First-principles data

r2SCAN+U+rVV10 run on Mn2Ge3O8 (space group P63mc) finished: total magnetic moment per atom = 0.00 Bohr magnetons per atom
r2SCAN+rVV10 run on GaBaKTe₅ (space group I4/mcm) finished: crystallographic density Dx = 5.66 g/cc, E_compound − E_competing phases = 27 meV atom⁻¹, energy of cohesion = 3.27 eV/atom
HSE06+D3 run on PtBrCl (space group P2₁/c) finished: total magnetic moment per atom = 0.00 Bohr magnetons per atom
DFT-PBE run on BaGe (space group Cmcm) finished: crystallographic density Dx = 5.20 g/cc, E_compound − E_competing phases = -34 meV atom⁻¹, energy of cohesion = 3.42 eV/atom, electronic density of states at the Fermi level N(EF) = 0.315 per eV per atom
DFT-PBE run on TbNiSi2 (space group Cmcm) (remark: 4f levels left out) finished: computed bandgap energy = 0.00 eV
DFT-r2SCAN run on Cr₂Te₃ (space group Ia3̄) finished: V/N = 26.4 Å3/atom; vs lab value: Cr2Te3 (P-31c): volume = 24.27 Å³/atom (diffraction)
DFT-HSE06 run on Ag₃RbCs₂Sb₂ (space group R3̄m) finished: computed bandgap energy = 1.87 eV
DFT-r2SCAN run on Mn₄CuO₈ (space group Cm) finished: maximum magnetic moment on an individual atom = 3.77 μ_B, saturation magnetization = 0.00 T, min(E_non-FM) − EFM = -15 meV per magnetic atom
r2SCAN+rVV10 run on CsRb2GaO3 (space group C2/m) finished: computed bandgap energy = 3.25 eV
r2SCAN+U run on Ag2AlCrO4 (space group R-3m) finished: total magnetic moment per atom = 0.00 Bohr magnetons per atom
DFT-r2SCAN run on NbLiO₂ (space group P6₃/mmc) finished: crystallographic density Dx = 5.75 g/cc, energy of cohesion = 6.03 eV/atom
r2SCAN+rVV10 run on Y₈P₃I₈ (space group P3̄m1) finished: V/N = 31.7 Å3/atom
DFT-r2SCAN run on ordered Cs₀.₇₅Na₀.₂₅Sn (space group Cmcm) finished: crystallographic density Dx = 3.89 g/cc, energy of cohesion = 2.40 eV/atom
DFT-r2SCAN run on PdMg₃ (space group P6₃/mmc) finished: crystallographic density Dx = 3.84 g/cc, E_compound − E_competing phases = 26 meV atom⁻¹, energy of cohesion = 2.70 eV/atom, electronic density of states at the Fermi level N(EF) = 0.46 per eV per atom
DFT-r2SCAN run on Mn₂Ba₈As₂O₇ (space group R3̄m) finished: total magnetic moment per atom = 0.00 Bohr magnetons per atom
DFT-HSE06 run on InNaSe₂ (space group R3̄m) finished: V/N = 24.1 Å3/atom; vs lab value: volume = 23.79 Å³/atom (diffraction)
an optimally tuned hybrid (PBE-based) run on LiNaSi₃O₇ (space group C222₁) finished: offset of the lowest direct gap above the band gap, calculated with the optimally tuned hybrid = 0.06 eV, tuned percentage of short-range HF exchange = 38.0 %, mean-square spread of the Wannier orbital chosen for optimal tuning = 1.05 Å²
r2SCAN+rVV10 run on YCBr (001) surface (space group C2/m) finished: specific surface energy = 0.12 J m⁻²
DFT-r2SCAN run on Al₃BO₆ (space group Pmn2₁) finished: formation enthalpy = -3.08 eV/atom
r2SCAN+rVV10 run on Bi₂NBr₂F (space group Pm) finished: computed bandgap energy = 1.90 eV
DFT-r2SCAN run on Ni₂ScB₂C (space group I4/mmm) finished: total magnetic moment per atom = 0.00 Bohr magnetons per atom
r2SCAN+U+rVV10 run on CrCsBr₃ (space group I4/mcm) finished: maximum magnetic moment on an individual atom = 3.63 μ_B, saturation magnetization = 0.31 T, abs(P(EF)) = 100 %, min(E_non-FM) − EFM = 12 meV per magnetic atom
a learned potential, quasi-harmonic to first order, on a structure that the potential relaxed and DFT didn't run on HgSc2Se4 (space group Fd-3m) finished: axial thermal expansivity (1/c)(dc/dT) at 300 K from an ML potential = 6.9 ×10⁻⁶ K⁻¹
DFT-HSE06 run on CaCl₂ (space group Fm3̄m) finished: total magnetic moment per atom = 0.00 Bohr magnetons per atom
r2SCAN+U+rVV10 run on RuMnLiBr₆ (space group C2) (remark: the magnetic order is undecided) finished: maximum magnetic moment on an individual atom = 4.52 μ_B, saturation magnetization = 0.00 T, min(E_non-FM) − EFM = 0.0 meV per magnetic atom
DFT-PBE run on ReWTa₂B₆ (space group Amm2) finished: V/N = 9.7 Å3/atom
r2SCAN+rVV10 run on Mn₃CuRbTe₄ (space group Imm2) finished: V/N = 28.2 Å3/atom
r2SCAN+rVV10 run on Cu₂KS₂ (space group I4/mmm) finished: V/N = 18.7 Å3/atom
DFT-r2SCAN run on cotunnite TiO₂ finished: computed smallest valence-to-conduction band separation at the same k-point = 2.32 eV; vs lab value: TiO2 (anatase, I41/amd): smallest direct gap = 3.5 eV
DFT-r2SCAN run on NiCsI₃ (space group P6₃/mmc) finished: maximum magnetic moment on an individual atom = 1.44 μ_B
r2SCAN+U+rVV10 run on MnTcI6 (space group P312) finished: V/N = 36.0 Å3/atom
optB86b-vdW run on tetragonal TlS (space group I4/mcm) finished: V/N = 26.1 Å3/atom; vs lab value: volume = 25.76 Å³/atom (diffraction)